With PET-MAD-S 1.6 (machine-learned potential), we obtain for Cs2AuI in Cmcm an enthalpy of formation of -1.09 eV per atom. Calculations on intermetallic Mg2Au2Ga in C2/m, No. 12 with DFT-r2SCAN yield a DOS near EF (about ±0.4 eV) of 0.263 states/eV per atom and a highest phonon frequency at q = 0 for the cell used in the calculation of 275.1 1/cm. Calculations on ilmenite-type MgGeO3 in R-3 with rev-vdW-DF2 yield a volume per atom of 9.9 Å³/atom. When it is measured, the volume is 9.67 Å³/atom (diffraction). With DFT-PBEsol, we obtain for Zr2SiGeO8 in I-4m2, No. 119 (biaxial ε∥ = +1%, (110) plane) an E(ε) − E(0) of 2.104 meV/atom and a ⟨σ∥⟩ (tension positive) of 2.954 GPa.